{"formula": "orthorhombic In2Al2AsPSb2", "sg": "Pmm2", "case": "superlattice, 1/1 stacking", "xc": "PET-MAD-S 1.6 (machine-learned potential)", "volume [Å3/atom]": 28.0}
{"formula": "orthorhombic Sc2In2AlGaN6", "sg": "Pmm2", "case": "superlattice, 2/2 stacking", "xc": "GGA-PBE", "volume [Å3/atom]": 11.3}
{"formula": "rhombohedral HgZnSeTe", "sg": "R3m", "xc": "GGA-PBEsol", "volume [Å3/atom]": 28.2}
{"formula": "orthorhombic gallium aluminum indium antimonide (Ga2AlInSb4)", "sg": "Pmm2", "case": "superlattice, 2/2 stacking", "xc": "SevenNet-0 (machine-learned potential)", "volume [Å3/atom]": 31.7}
{"formula": "hexagonal tantalum molybdenum tungsten nitride (Ta2MoWN4)", "sg": "P-6m2", "case": "superlattice, 2/2 stacking", "xc": "PET-OMat-S (machine-learned potential)", "volume [Å3/atom]": 10.6}
{"formula": "monoclinic HfSeTe", "sg": "C2/m", "xc": "PBE+D3(BJ)", "volume [Å3/atom]": 26.8}
{"formula": "monoclinic Ga3AlN2SbP", "sg": "Pm", "case": "superlattice, 2/2 stacking", "xc": "MACE-MPA-0 (machine-learned potential)", "volume [Å3/atom]": 17.9}
{"formula": "TaNbCS", "sg": "Imm2", "xc": "AM05", "volume [Å3/atom]": 13.1}
{"formula": "hexagonal hafnium tantalum nitride (HfTaN2)", "sg": "P-6m2", "xc": "GGA-PBE", "volume [Å3/atom]": 11.2}
{"formula": "tetragonal bismuth oxychloride", "sg": "P4/nmm", "lab value": "volume = 18.52 Å³/atom (diffraction)", "xc": "DFT-LDA", "volume [Å3/atom]": 17.7}
{"formula": "monoclinic Hf2Zr2CN3", "sg": "Cm", "case": "superlattice, 4/4 stacking", "xc": "GGA-PBEsol", "volume [Å3/atom]": 11.8}
{"formula": "Cs2SnCdI6", "sg": "P4/m", "xc": "PET-OMat-S (machine-learned potential)", "volume [Å3/atom]": 46.2}
{"formula": "orthorhombic VGeSi", "sg": "F222", "xc": "SevenNet-l3i5 (machine-learned potential)", "volume [Å3/atom]": 13.8}
{"formula": "Ta2NbVC2", "sg": "P3m1", "case": "1 + 1 superlattice", "xc": "revPBE", "volume [Å3/atom]": 13.5}
{"formula": "monoclinic ordered Ge0.5Sn0.5O2", "sg": "P21/m", "xc": "GGA-PBEsol", "volume [Å3/atom]": 12.1}
{"formula": "NbW2CrP2", "sg": "P4mm", "xc": "GGA-PBE", "volume [Å3/atom]": 14.6}
{"formula": "hexagonal yttrium germanide (YGe2)", "sg": "P6/mmm", "xc": "PET-OMat-S (machine-learned potential)", "volume [Å3/atom]": 21.9}
{"formula": "CsSnI2Br perovskite", "sg": "P4/mmm", "xc": "GGA-PBEsol", "volume [Å3/atom]": 44.0}
{"formula": "tetragonal Sr-Pd-Pt compound SrPdPt", "sg": "P-4m2", "case": "superlattice, 2/2 stacking", "xc": "r²SCAN", "volume [Å3/atom]": 20.1}
{"formula": "tetragonal barium titanium ruthenium oxide (Ba2TiRuO6)", "sg": "P4/mmm", "xc": "SevenNet-0 (machine-learned potential)", "volume [Å3/atom]": 13.3}
{"formula": "NaCl-type cadmium selenide", "lab value": "CdSe (P63mc): volume = 28.05 Å³/atom (diffraction)", "xc": "CHGNet 0.3.0 (machine-learned potential)", "volume [Å3/atom]": 24.3}
{"formula": "tetragonal Re-Ir compound Re3Ir", "sg": "I4/mmm", "xc": "PET-OMat-S (machine-learned potential)", "volume [Å3/atom]": 14.9}
{"formula": "Pt4GeSi3", "sg": "Pm", "xc": "GGA-PBE", "volume [Å3/atom]": 15.8}
{"formula": "tetragonal cerium lanthanum tantalum sulfide (CeLaTa2S2)", "sg": "P4mm", "xc": "DFT-LDA", "volume [Å3/atom]": 22.5}
{"formula": "Sn2Ge2SSe2Te", "sg": "Pm", "case": "4 + 4 superlattice", "xc": "rev-vdW-DF2", "volume [Å3/atom]": 26.3}
{"formula": "hexagonal Ta6BSi2", "sg": "P-62m", "xc": "GGA-PBE", "volume [Å3/atom]": 15.6}
{"formula": "trigonal indium aluminum nitride (In2AlN3)", "sg": "P3m1", "xc": "PET-OMAD-S+D3(BJ) (machine-learned potential)", "volume [Å3/atom]": 13.5}
{"formula": "Cd2Hg2Zn2Se3S3", "sg": "Pm", "case": "1 + 1 superlattice", "xc": "Stillinger-Weber (force field)", "volume [Å3/atom]": 24.6}
{"formula": "SnCdSeS", "sg": "P3m1", "case": "3 + 3 superlattice", "xc": "PET-OMat-S (machine-learned potential)", "volume [Å3/atom]": 24.4}
{"formula": "cubic Mg3Sb2As4", "sg": "P-43m", "xc": "rVV10", "volume [Å3/atom]": 29.3}
{"formula": "orthorhombic niobium tungsten rhenium phosphide (NbWRe2P4)", "sg": "Pmm2", "case": "superlattice, 2/2 stacking", "xc": "GGA-PBEsol", "volume [Å3/atom]": 14.3}
{"formula": "trigonal In3GaTe2SeS", "sg": "P3m1", "case": "superlattice, 3/3 stacking", "xc": "MACE-MPA-0+D3(BJ) (machine-learned potential)", "volume [Å3/atom]": 30.4}